{"compound": "HfTiN", "space_group": "P4/nmm", "method": "PET-MAD-S 1.6 (machine-learned potential)", "average volume per atom [Å³/atom]": 14}
{"compound": "Fe2Pt3Mn", "space_group": "#12", "method": "PET-OMat-S (machine-learned potential)", "remark": "not the ground state", "average volume per atom [Å³/atom]": 14}
{"compound": "scheelite-type YVO4", "experiment": "YVO4 (I41/amd): volume 13.28 Å³/atom (diffraction)", "method": "optB86b-vdW", "average volume per atom [Å³/atom]": 12}
{"compound": "Zr2InN", "space_group": "#166", "method": "r2SCAN+SOC", "average volume per atom [Å³/atom]": 17}
{"compound": "NbRhPtCu", "space_group": "#119", "method": "LDA", "average volume per atom [Å³/atom]": 14}
{"compound": "ordered Mg0.5Zn0.5", "space_group": "#63", "method": "PET-OMAD-S (machine-learned potential)", "average volume per atom [Å³/atom]": 18}
{"compound": "CrAs2", "space_group": "#58", "method": "SevenNet-0 (machine-learned potential)", "remark": "not the ground state; doubtful: it relaxed to a cell whose proportions differ from the given one's by over 8%", "average volume per atom [Å³/atom]": 17}
{"compound": "eta-AuSn4", "space_group": "#68", "system": "(010) plane strained biaxially by +1.6%", "experiment": "unstrained AuSn4 (Aea2): volume 24.84 Å³/atom (diffraction)", "method": "HSE06", "average volume per atom [Å³/atom]": 26}
{"compound": "InGaAsP", "space_group": "P-4m2", "method": "HSE06", "average volume per atom [Å³/atom]": 24}
{"compound": "FrLaO2", "space_group": "#194", "method": "HSE03+SOC", "average volume per atom [Å³/atom]": 22}
{"compound": "CaCu2Al", "space_group": "#166", "method": "PET-OMAD-S (machine-learned potential)", "average volume per atom [Å³/atom]": 19}
{"compound": "Nb3TiCN2", "space_group": "Imm2", "method": "r2SCAN+SOC", "average volume per atom [Å³/atom]": 12}
{"compound": "Ga2NSb", "space_group": "Pmc21", "system": "+2.4% uniaxial strain along [100]", "method": "HISS", "average volume per atom [Å³/atom]": 18}
{"compound": "Fr2CuAgS4", "space_group": "Amm2", "method": "HISS", "average volume per atom [Å³/atom]": 38}
{"compound": "TiGeO4", "space_group": "Cmmm", "method": "PBEsol", "average volume per atom [Å³/atom]": 10}
{"compound": "Hf2ZrS2Se2Te2", "space_group": "#12", "method": "r2SCAN+D3(BJ)-ATM", "average volume per atom [Å³/atom]": 27}